Computed values

InB$_{2}$N$_{2}$P [P3m1, no. 156] by DFT-LDA → mean atomic volume 10.8 Å3/atom
2H-SnS$_{2}$ [P$\bar{3}$m1, no. 164], +1.5% biaxial strain in the (0001) plane by PBE+D3(BJ) (remark: doubtful: the cell may not be fully relaxed) → mean atomic volume 22.9 Å3/atom
AlAs, -1% uniaxial strain along [111] by DFT-LDA → mean atomic volume 22.2 Å3/atom [expt.: unstrained AlAs (F-43m): volume 22.67 Å³/atom (diffraction)]
hexagonal diamond Si [P6$_{3}$/mmc, no. 194], +0.5% uniaxial strain along [11-20] by r2SCAN meta-GGA → mean atomic volume 20.2 Å3/atom [expt.: unstrained Si (Fd-3m): volume 20.02 Å³/atom (298 K, diffraction)]